First-principles data

- Ba₃In₂O₆ (No. 139), (100)-plane biaxial strain: -0.8%: CHGNet 0.3.0+D3(BJ) (machine-learned potential) average volume per atom 18 A^3/atom [expt.: unstrained Ba3In2O6 (I4/mmm): volume = 17.29 Å³/atom (diffraction)]
- anti-CdCl2-type cesium oxide: PET-MAD-S 1.6 (machine-learned potential) (remark: doubtful: it relaxed to a cell whose proportions differ from the given one's by over 8%) average volume per atom 33 A^3/atom [expt.: volume = 33.10 Å³/atom (diffraction)]
- InGa₂AlSb₄ (No. 160), (0001)-plane biaxial strain: -1.5%: r2SCAN average volume per atom 30 A^3/atom
- zinc-blende cadmium oxide: PET-OMat-S (machine-learned potential) average volume per atom 17 A^3/atom [expt.: CdO (Fm-3m): volume = 12.94 Å³/atom (diffraction)]
- Te (tellurium) (No. 221): PBEsol average volume per atom 31 A^3/atom [expt.: Te (P3121): volume = 34.00 Å³/atom (diffraction)]
- MnCo₂Pt (No. 25): PET-OMat-S (machine-learned potential) average volume per atom 13 A^3/atom
- rock-salt calcium selenide: LDA average volume per atom 24 A^3/atom
- BiSbSeTe₂ (No. 44): PET-MAD-S 1.6 (machine-learned potential) average volume per atom 31 A^3/atom
- Ge₇C (No. 215), (001)-plane biaxial strain: +1.5%: GFN1-xTB (tight binding) average volume per atom 22 A^3/atom
- Pt2GeSi (P21/c): r2SCAN average volume per atom 16 A^3/atom
- Al₈P₂As₃Sb₃ (No. 156): PBE average volume per atom 25 A^3/atom
- YSc₂N₃ (No. 12), (100)-plane biaxial strain: -0.5%: PET-OMat-S (machine-learned potential) average volume per atom 12 A^3/atom
- CuSn₃O₄ (No. 99): rev-vdW-DF2 average volume per atom 17 A^3/atom
- Ba2TiSnO6 (P4/mmm), -0.75% biaxial strain in the (110) plane: PBEsol average volume per atom 13 A^3/atom
- Ga₃P₂N (No. 36): vdW-DF-cx average volume per atom 17 A^3/atom
- fluorite-type nickel disilicide: RPBE average volume per atom 14 A^3/atom [expt.: volume = 13.17 Å³/atom (diffraction)]
- LaBiSc₂O₆ (No. 164): r2SCAN average volume per atom 15 A^3/atom
- CdHgSe2 (P3m1), +1% biaxial strain in the (0001) plane: r2SCAN average volume per atom 30 A^3/atom
- HfTiSi₃Ge (No. 8): PBEsol average volume per atom 15 A^3/atom
- Sn₂GeSi (No. 115), (001)-plane biaxial strain: -0.5%: PBE+D3 average volume per atom 28 A^3/atom
- W₂S₃Se (No. 10): GFN1-xTB (tight binding) average volume per atom 17 A^3/atom
- PtNi₃SiGe₃ (No. 6), -1.6% strain applied along the [001] axis: SevenNet-0 (machine-learned potential) average volume per atom 14 A^3/atom
- In2GaAs3 (I-4m2): PBE average volume per atom 28 A^3/atom
- Cs2LiVS4 (Fddd): PET-OMat-S (machine-learned potential) average volume per atom 32 A^3/atom [expt.: volume = 29.98 Å³/atom (diffraction)]